Calculated properties

crystal  symmetry  system  functional  remark  result  experiment
Ba2SrZr3O9  Pmm2  -  rigid-ion Morse (force field)  doubtful; without LO-TO splitting  top zone-centre optical mode 880 1/cm  -
CeO  R3m  -  PBE+D3(BJ)  not the ground state  net magnetization 0.09 μB/atom  -
LaGaO₃ (lanthanum gallium oxide)  C2/m, monoclinic  -  SevenNet-l3i5 (machine-learned potential)  -  Hill shear modulus 43.47 GPa; modulus of elasticity (Hill average) 115.7 GPa  -
Pb2SSe  Amm2  -  rVV10  -  average volume per atom 28.4 Å3/atom  -
RuNbO₄ (ruthenium niobium oxide)  Cmmm, orthorhombic  -2.4% isotropic strain within the (001) plane  DFT (PBE)  -  cell parameter a 6.537 Å; cell parameter along the b axis 6.573 Å; cell parameter along the c axis 3.144 Å; ρ_calc 6.342 g/cm3; average nearest-neighbour interatomic distance 2.009 Å; shortest Ru nearest-neighbour distance 2.016 Å  -
Fe₂PdNi intermetallic  P4/mmm, tetragonal  -  DFT (PBEsol)  -  ρ_calc 9.376 g/cm3; average nearest-neighbour interatomic distance 2.490 Å; cell parameter a 3.035 Å; cell parameter along the c axis 15.97 Å; average of the 14 shortest interatomic distances from the Pd site 2.745 Å  -
Mg₂SnSe₆S  -  nanosheet  hybrid DFT (HSE06)  -  theoretical min. direct gap 2.404 eV  -
NaCl-type SnSe  -  -  PET-MAD-S 1.6 (machine-learned potential)  doubtful: it includes the strain energy of another functional's geometry  E_form -0.42 eV atom⁻¹  SnSe (Pnma): formation enthalpy -91 kJ/mol
ordered WSi₁.₅Ge₀.₅  Amm2, orthorhombic  +1.6% isotropic strain within the (001) plane  PET-MAD-S 1.6 (machine-learned potential)  -  average volume per atom 14.1 Å3/atom  -
CuBr-IV  -  +0.75% isotropic strain within the (001) plane  PET-OMat-S+D3(BJ) (machine-learned potential)  -  strain energy per atom 0.394 meV/atom; average in-plane stress (σxx + σyy)/2 (tensile > 0) 0.402 GPa  -
MgCdZn₄O₆ (magnesium cadmium zinc oxide)  P2/m, monoclinic  +1.6% isotropic strain within the (001) plane  DFT (r2SCAN)  -  longest Mg–neighbour distance in the first coordination sphere 2.176 Å  -
Ruddlesden–Popper Na₂La₂Ti₃O₁₀  -  -  PET-OMat-S (machine-learned potential)  -  average volume per atom 12.7 Å3/atom  volume 12.36 Å³/atom (diffraction)
Pb₂Ru₂O₅ (lead ruthenium oxide)  P4/mmm, tetragonal  -  MACE-MPA-0 (machine-learned potential)  -  softest optical mode frequency at q = 0 (negative if unstable) -157.8 1/cm  -
double perovskite Sr₂CuTeO₆  -  -  DFT (PBE)  -  maximum local spin moment 0.736 μ_B  ordered moment 0.69 μB (for Cu, at 1.5 K, by neutron diffraction)
Co₃NiAl₄ intermetallic  R3, rhombohedral  -  DFT (PBE)  -  average volume per atom 12.2 Å3/atom  -
Ag₆Al₅InO₁₂ (silver aluminum indium oxide)  P-31m, trigonal  -  HSE06@PBE  -  theoretical min. direct gap 2.684 eV  -
RuIrGeSi  P2₁, monoclinic  -  WC  doubtful: it includes the strain energy of another functional's geometry  E_form -0.40 eV atom⁻¹  -
ordered Mg₀.₅Cd₀.₅Se  R-3m, rhombohedral  with the lattice vectors of MgZnSe₂  DFT (PBEsol)  -  average nearest-neighbour interatomic distance 2.664 Å; average of the 6 shortest interatomic distances from the Cd site 2.724 Å  -
AlSb (aluminum antimonide)  -  nanosheet  DFT (PBE)  -  ionization potential 4.99 eV  -
orthorhombic NaTaO₃  Pnma, orthorhombic  P = 6 GPa  DFT (PBEsol)  -  average volume per atom 11.3 Å3/atom  NaTaO3 (Pnma) at ambient pressure: volume 11.74 Å³/atom (diffraction)
ordered Al₀.₅Ga₀.₅Bi  P3m1, trigonal  -  PET-OMat-S (machine-learned potential)  without LO-TO splitting  top zone-centre optical mode 263 1/cm  -
CsAuSe (cesium gold selenide)  Cmcm, orthorhombic  +3.6% strain applied along the [100] axis  HSE06@PBE  -  theoretical bandgap energy 2.59 eV  -
ordered Ta₀.₅Nb₀.₅C  P-6m2, hexagonal  -  MACE-MPA-0 (machine-learned potential)  -  average volume per atom 13.1 Å3/atom  -
GeSi₅C₅Sn  R3, rhombohedral  -1% isotropic strain within the (0001) plane  DFT (PBEsol)  -  hole conductivity effective mass (directional harmonic mean) 0.605 m_0; strain energy per atom 3.645 meV/atom; average in-plane stress (σxx + σyy)/2 (tensile > 0) -4.622 GPa  -